## B11 CuTi, +2.25% biaxial strain in the (001) plane
PET-OMAD-S (machine-learned potential) results
atomic volume: 14.2 A^3/atom
experiment: unstrained CuTi (P4/nmm): volume 14.22 Å³/atom (diffraction)

## ordered Cd0.5Zn0.5Se [P3m1, #156]
GGA-PBE results
atomic volume: 26.5 A^3/atom

## Mo2ReS8W [Imm2, #44], +1.6% biaxial strain in the (010) plane
PBE+D3(BJ) results
energy difference ΔE with respect to the unstrained lattice: 5.814 meV atom⁻¹
avg. in-plane stress (+ = tension): 3.437 GPa

## Ge2O6SnTi [R3m, #160]
GW (G0W0@PBEsol) results
calculated E_gap: 2.95 eV

## ordered Hf0.5Zr0.5S2 [P2/m, #10], +1% biaxial strain in the (100) plane
WC results
harmonic average of the effective mass of holes over crystal directions: 0.636 m_0

## ordered Sn0.5Ge0.5 [R-3m, #166], +0.75% uniaxial strain along [11-20]
PET-MAD-S 1.6 (machine-learned potential) results
atomic volume: 29.1 A^3/atom

## HfPtS4 [P2/m], +1.5% biaxial strain in the (100) plane
GW (G0W0@PBE) results
calculated smallest direct gap: 1.797 eV

## CSi7 [P-43m, #215]
optB88-vdW results
E_form: 0.17 eV atom⁻¹

## Bi4GeSe8Sn, free-standing 2D crystal, +0.5% biaxial strain in its plane
GGA-PBE results
remark: doubtful
work function Φ: 5.69 eV

## Se8Sn3Zr [P-3m1, #164]
HSE results
calculated smallest direct gap: 1.379 eV

## In3Mg [P4/mmm, #123], started as P4/mmm
GGA-PBE results
average DOS within approximately ±0.2 eV of the Fermi level: 0.468 states/eV per atom
polycrystalline shear modulus in the Voigt-Reuss-Hill approximation: 10.28 GPa
VRH Young's modulus: 28.16 GPa
single-crystal elastic constant C11: 53.27 GPa
single-crystal elastic constant C12: 25.54 GPa
single-crystal elastic constant C13: 28.64 GPa

## InNPTl [R3m, #160], at 3 GPa
GGA-PBEsol results
lattice parameter a: 3.793 angstrom
cell length c: 19.41 angstrom
density: 7.502 g/cc
mean nearest-neighbour distance: 2.301 angstrom